WC predicts that RhCu7 in Fm-3m has a density of states within about 0.2 eV of the Fermi level of 0.469 states/eV per atom.
Experiment gives La2NiO4 (Cmce) an ordered moment of 1.7 μB (for Ni, roughly, by neutron diffraction). HSE06 hybrid DFT predicts that LTO La2NiO4 has a largest spin moment on one atom of 1.719 μB.
DFT (PBEsol) predicts that ordered Sc4.5Al1.5N in P-3m1, #164 (at 8 gigapascals) (remark: doubtful: the average over energy may be far from the value at the Fermi level itself, and can even change the other way) has a density of states within about 0.4 eV of the Fermi level of 0.700 states/eV per atom.
rVV10 predicts that NbWSe4 in Pm, #6 (remark: without LO-TO splitting) has a highest zone-center phonon frequency of 284 cm⁻¹.